| crystal | symmetry | case | theory | remark | result | measured |
|---|---|---|---|---|---|---|
| MoHg7As7P6 | R3, no. 146 | (01-15) surface | r2SCAN | perhaps lowered by a distortion | surface energy 0.21 J/m2 | - |
| Sc2TiO5 | Pnma, no. 62 | (100) surface | r2SCAN | - | surface energy 1.01 J/m2 | - |
| BaSb2O6 | P-31m | start: r²SCAN | G₀W₀@r2SCAN | - | least direct gap by G0W0 from r2SCAN 5.78 eV; excess of the least direct gap over the band gap by G0W0 from r2SCAN 0.13 eV | - |
| RbMgSiTe3 | C2/m | (110) surface | r2SCAN+rVV10 | - | semilocal ionisation energy 4.95 eV; semilocal electron affinity 2.71 eV | - |
| Re2BC | P-3m1 | - | PBEsol | - | volume 10.1 Å³/atom | - |
| Cu6SnWS8 | P-4m2, no. 115 | - | r2SCAN | - | energy of formation -0.44 eV/atom | - |
| K3NaCaCl6 | R-3c, no. 167 | - | r2SCAN | - | shear modulus 11 GPa; Young's modulus 28 GPa | - |
| CaAl2S4 | I422, no. 97 | - | an estimate of Ce³⁺'s light (r2SCAN+U ΔSCF and a learned potential's force constants, scaled to measurement) | - | estimated energy of Ce³⁺'s 5d-4f emission 3.15 eV | - |
| CdIn2SiP4 | I-42m, no. 121 | - | HSE06 | - | computed least direct gap 2.07 eV; density 4.38 g/cm³ | - |
| ZrW3Zn | P4/nmm | (001) surface | r2SCAN | - | surface energy 1.15 J/m2 | - |
| NaTi5O4 | R3m, no. 160 | - | r2SCAN+rVV10 | - | bulk modulus 175 GPa | - |
| D019 Mn3Ge | - | - | r2SCAN | - | bulk modulus 70 GPa | bulk modulus 65.9 GPa (hexagonal kagome, antiferromagnetic, single crystal, 300 K, resonant ultrasound spectroscopy) |
| Na3ScIn2S6 | C2/m | - | r2SCAN | - | shear modulus 33 GPa; Young's modulus 83 GPa | - |
| Hf3PdSb7 | Pnma, no. 62 | - | r2SCAN | - | volume 23.2 Å³/atom | - |
| Ni5Zn2B2As | P4/mbm, no. 127 | - | r2SCAN | - | density 8.17 g/cm³; energy above competing phases 100 meV/atom; cohesive energy 4.34 eV/atom; states at Fermi level 0.47 per eV per atom | - |
| K3InAs2 | Ibam | - | r2SCAN+rVV10 | - | density 3.21 g/cm³; energy above competing phases -21 meV/atom; cohesive energy 2.53 eV/atom | - |